Computed values

- Mo2S3Se, two-dimensional structure: GFN1-xTB (tight binding) electron effective mass 0.55 m₀
- KFe11O17 (R3m): r2SCAN net spin moment 0.17 Bohr magnetons per atom
- trigonal VRe3S5Se3 (P3m1): optB86b-vdW net spin moment 0.00 Bohr magnetons per atom
- tetragonal Hg4CdTe5 (I-4m2), biaxially strained by -1.5% in the (100) plane: PET-OMat-S+D3(BJ) (machine-learned potential) mean atomic volume 34.5 Å^3/atom
- monoclinic CoPt3Ge2Si2 (Pm): PET-OMat-S (machine-learned potential) mean atomic volume 15.1 Å^3/atom
- IrSi (Pm-3m): SCAN (remark: without LO-TO splitting) top zone-centre optical mode 218 1/cm
- trigonal Mo3WS3Se5 (P3m1), biaxially strained by +1.6% in the (0001) plane: HSE06@PBE theoretical minimum direct band gap 1.887 eV
- orthorhombic titanium aluminide (TiAl) (Cmmm), at the lattice parameters of MoAl: revTPSS theoretical E_g 0.00 eV; vs measured: unstrained TiAl (P4/mmm): band gap = 0 eV (metallic, no gap)
- KCa2V3O10 (P4/mmm): PBE+U mean atomic volume 12.7 Å^3/atom
- cubic zinc sulphate (ZnSO4) (F-43m): AM05 theoretical E_g 4.27 eV
- 1T-NbSe2 (P-3m1), -3% biaxial strain in the (0001) plane: optB88-vdW density of states N(E) averaged over approximately E_F ± 0.2 eV 0.558 states/eV per atom, mean magnitude of the group velocity on the Fermi surface 5.037 10⁵ m/s, ΔE vs. the undeformed cell 20.18 meV per atom, mean in-plane stress (negative in compression) -5.092 GPa
- tetragonal Zr2CN (P4/mmm): LDA enthalpy of formation -1.59 eV/atom
- trigonal Sn3SSe2 (P-3m1), at a pressure of 1.5 GPa: MACE-MPA-0 (machine-learned potential) mean atomic volume 26.1 Å^3/atom
- AsGa3N4 (P3m1): PET-OMat-S+D3(BJ) (machine-learned potential) elastic stiffness constant C11 250.5 GPa, elastic stiffness constant C12 103.3 GPa, elastic stiffness constant C13 65.54 GPa, elastic stiffness constant C33 192.4 GPa, elastic stiffness constant C44 -248.1 GPa
- rhombohedral zinc silicon nitride (ZnSiN2) (R3m): PBEsol+D3 theoretical minimum direct band gap 0.880 eV
- rhombohedral Ni3Cr (R-3m), -3.6% (0001) biaxial strain, out-of-plane dimension fixed: PBE density of states N(E) averaged over approximately E_F ± 0.2 eV 1.374 states/eV per atom, mean magnitude of the group velocity on the Fermi surface 2.684 10⁵ m/s, spin polarization around the Fermi energy -26.59 %, maximum spin magnetic moment on a single atom 0.398 Bohr magnetons, ΔE vs. the undeformed cell 54.58 meV per atom, mean in-plane stress (negative in compression) -23.83 GPa
- Ga3AlAsSb3 (R3m): PBEsol bulk modulus K 56 GPa
- tetragonal Sn2CO2 (I-4m2): PBE+D3(BJ) a 3.498 angstrom, c lattice constant 11.84 angstrom, ρ 6.454 g cm⁻³, ⟨d_NN⟩ 2.042 angstrom
- orthorhombic Li6Cl5I (Cmmm): HSE06@PBE theoretical E_g 6.63 eV
- orthorhombic Al2CoTa (Fmmm), uniaxial ε_[010] = +1.6%, ε_⊥ = 0: PBEsol ⟨d_NN⟩ 2.672 angstrom, shortest Al–neighbor distance in the first coordination shell 2.672 angstrom, largest Al–ligand distance in the first coordination shell 2.766 angstrom
- monoclinic Ti2ZrHfSi4 (Pm): PBE mean atomic volume 16.3 Å^3/atom
- orthorhombic MnNi (Amm2), at a pressure of 15 GPa: PBEsol a 3.934 angstrom, unit-cell parameter b 2.436 angstrom, c lattice constant 4.179 angstrom, ρ 9.426 g cm⁻³, ⟨d_NN⟩ 2.414 angstrom, shortest Mn–neighbor distance in the first coordination shell 2.414 angstrom
- CsCl-type CoSi (Pm-3m): PBE mean atomic volume 10.8 Å^3/atom
- RuCoCu4Al6 (P2/m): PBEsol a 4.897 angstrom, unit-cell parameter b 4.702 angstrom, c lattice constant 7.057 angstrom, ρ 5.890 g cm⁻³, ⟨d_NN⟩ 2.472 angstrom, conventional unit-cell parameter β 91.90 deg